{"compound": "Li2GeAs2", "space_group": "Fdd2", "method": "r²SCAN+rVV10", "calculated direct band gap [eV]": 1.59}
{"compound": "LaScO3", "space_group": "R3c", "method": "PBE0", "calculated band gap [eV]": 6.72, "lab value": "LaScO3 (Pnma): band gap 6.0 eV (onset of optical conductivity)"}
{"compound": "terbium gallium oxide Tb₄Ga₂O₉", "space_group": "P2₁/c", "system": "temperature: 300", "method": "Boltzmann equation in PET-OMat, on a structure that the potential relaxed and DFT didn't", "mean LTC at room temperature (phonon Boltzmann equation, machine-learned force field) [W/(m K)]": 1.81, "κph at room temperature along the most thermally conductive direction, from the BTE using a machine learning potential (MLP) [W/(m K)]": 2.09, "lowest directional lattice thermal conductivity at room temperature from the Boltzmann transport equation with a machine-learning interatomic potential [W/(m K)]": 1.58, "κL anisotropy (max/min) at room temperature from the phonon BTE with an ML potential": 1.32, "direction-averaged LTC in the isotopically pure limit at room temperature (MLP-based phonon BTE) [W/(m K)]": 1.81, "average phonon broadening relative to mode frequency at room temperature from the BTE with a machine-learning force field [%]": 3.90}
{"compound": "PON", "space_group": "P2₁2₁2₁", "method": "hybrid DFT (HSE06)", "calculated direct band gap [eV]": 6.84}
{"compound": "CoNi2", "space_group": "Cmcm", "method": "DFT (r2SCAN)", "formation energy from the elements [eV/atom]": 0.00}
{"compound": "indium gallium oxide In₂Ga₄O₉", "space_group": "P6₃/mcm", "method": "DFT (r2SCAN)", "modulus of rigidity [GPa]": 87, "elastic modulus [GPa]": 228}
{"compound": "NdN", "space_group": "P63mc", "method": "DFT (r2SCAN)", "piezoelectric d coefficient for hydrostatic loading [pC/N]": 16.7, "algebraically smallest principal piezoelectric strain constant under a polar-axis field [pC/N]": -22.8, "largest shear component of the piezoelectric tensor dij [pC/N]": 65.7, "maximum thickness-shear electromechanical coupling coefficient k² [%]": 39.3}
{"compound": "Gd₃Al₅O₁₂ garnet", "method": "DFT (r2SCAN)", "remark": "the magnetic order is undecided", "net magnetic moment μ [μB/atom]": 0.00}
{"compound": "ZrI2", "space_group": "P63/mmc", "system": "temperature: 300", "method": "r²SCAN+rVV10", "lattice thermal conductivity along the most conductive direction at room temperature (BTE, r2SCAN) [W/(m K)]": 13.90, "r2SCAN-BTE orientationally averaged lattice thermal conductivity at room temperature in the isotopically pure limit [W/(m K)]": 9.81, "four-phonon contribution to the total scattering rate of heat-carrying phonons at room temperature (BTE, r2SCAN) [%]": 5.4, "Λ at κ_cum/κL = 0.5 (r2SCAN phonon BTE, 300 K) [nm]": 68.6, "lattice contribution to the thermal conductivity along a at room temperature (Boltzmann transport, r2SCAN functional) [W/(m K)]": 13.90, "b-axis lattice thermal conductivity at room temperature from the Boltzmann transport equation with r2SCAN [W/(m K)]": 13.90}
{"compound": "PrRu2Si2", "space_group": "I4/mmm", "system": "gap: HSE06", "method": "an index that was given by hand", "remark": "with an index that was given by hand", "mask's best-focus shift between two pitches [nm]": 10.7, "thickness giving an optical density (OD) of 3 at a wavelength of 193 nm [nm]": 48, "dense L/S contrast of the mask [%]": 92.5, "real part of the film's complex refractive index at 193 nm": 1.31, "k (film, λ = 193 nm)": 2.29}
{"compound": "TiBO₃", "space_group": "C2/c", "method": "r²SCAN+U", "volume per atom [Å³ per atom]": 9.5, "lab value": "TiBO3 (R-3c): volume 9.42 Å³/atom (diffraction)"}
{"compound": "bismuth selenide BiSe", "space_group": "Fm3̄m", "method": "DFT (r2SCAN)", "formation energy from the elements [eV/atom]": -0.13, "lab value": "BiSe (P-3m1): formation enthalpy -44 kJ/mol (298.15 K, solution calorimetry)"}
{"compound": "BaCo₂(AsO₄)₂", "space_group": "R3̄", "method": "r²SCAN+U", "formation energy from the elements [eV/atom]": -1.86}
{"compound": "Ag₃NSeO₃", "space_group": "R3c", "method": "hybrid DFT (HSE06)", "net magnetic moment μ [μB/atom]": 0.00}
{"compound": "CsMg6Al5Te14", "space_group": "P1", "method": "r²SCANh", "calculated direct band gap [eV]": 3.26, "theoretical density [g cm⁻³]": 4.11}
{"compound": "Rb₃C₆F₂", "space_group": "P3̄m1", "method": "DFT (r2SCAN)", "minimum plasma energy over polarizations [eV]": 1.09, "second-highest principal plasma energy divided by the highest": 1, "α_sol (flat surface) [%]": 53, "light transmittance τv of a layer of thickness 10 nm under daylight illumination [%]": 95, "Q_LSP (−ε′/ε″) at 633 nm": 0.88, "power reflection coefficient at 633 nm [%]": 56}
{"compound": "LiGaAlAsTe2", "space_group": "Cmc21", "method": "r²SCAN+rVV10", "bulk modulus B [GPa]": 42}
{"compound": "Sr₆ScGa(BO₃)₆", "space_group": "R3̄", "method": "Meep, on r²SCAN with the gap of HSE06", "wire-grid PER at 193 nm [dB]": -0.1, "transmittance of the wire-grid polariser at a wavelength of 193 nm [%]": 96}
{"compound": "Sb2Br5Cl", "space_group": "P1", "system": "(100) surface", "method": "r²SCAN+rVV10", "surface energy γ [J/m2]": 0.13}
{"compound": "potassium lithium lutetium oxide K₂Li₄Lu₄O₉", "space_group": "C2/m", "method": "hybrid DFT (HSE06)", "high-frequency dielectric constant": 3.24, "lowest Γ-point optical vibrational wavenumber [cm⁻¹]": 43, "highest zone-centre vibrational frequency including the LO shift [cm⁻¹]": 717}
{"compound": "scandium indium selenide ScInSe₂", "space_group": "R3̄m", "method": "r²SCAN+rVV10", "theoretical density [g cm⁻³]": 5.27, "decomposition energy (negative if stable) [meV atom⁻¹]": 36, "E_coh [eV/atom]": 4.43}
{"compound": "Hf₃C₂Te", "space_group": "P6₃/mmc", "method": "r²SCAN+rVV10", "net magnetic moment μ [μB/atom]": 0.00}
{"compound": "BaCo(SO4)2", "space_group": "P4/ncc", "method": "r²SCAN+U", "remark": "the magnetic order is undecided", "max. atomic moment [μB]": 2.53, "net magnetization [T]": 0.00, "energy by which FM order is favored over the best competing order [meV per magnetic atom]": 0.0}
{"compound": "silver beryllium aluminum oxide AgBe₃AlO₅", "space_group": "P3̄m1", "method": "DFT (r2SCAN)", "modulus of rigidity [GPa]": 90, "elastic modulus [GPa]": 236}